Computed values

crystal  space group  case  functional  remark  cell volume per atom [Å^3/atom]  expt.
Sn3HfSSe7  P3m1  +2.4% biaxial strain in the (0001) plane  LDA  -  24.4  -
ordered SnSe0.5Te0.5  Pmmn  -  r²SCAN+SOC  -  29.7  -
AlAsO4  F-43m  -  GGA-PBEsol  doubtful: two programs disagree under PBEsol  20.3  AlAsO4 (P3121): volume 13.66 Å³/atom (diffraction)
Sr2WO5 (strontium tungsten oxide)  C2/c  +2.4% biaxial strain in the (001) plane  PET-OMAD-S (machine-learned potential)  -  15.1  -
ZrNi6Al  P4/mmm  -3% biaxial strain in the (110) plane  GGA-PBEsol  -  11.4  -
strontium dioxide (SrO2)  Immm  +2% uniaxial strain along [100]  GGA-PBEsol  -  15.1  unstrained SrO2 (I4/mmm): volume 13.76 Å³/atom (diffraction)
Pt4AgTi5  Pmmm  -  r²SCAN  -  15.5  -
LaOsSi3 (lanthanum osmium silicide)  I4mm  -3% biaxial strain in the (001) plane  SCAN  -  17.4  -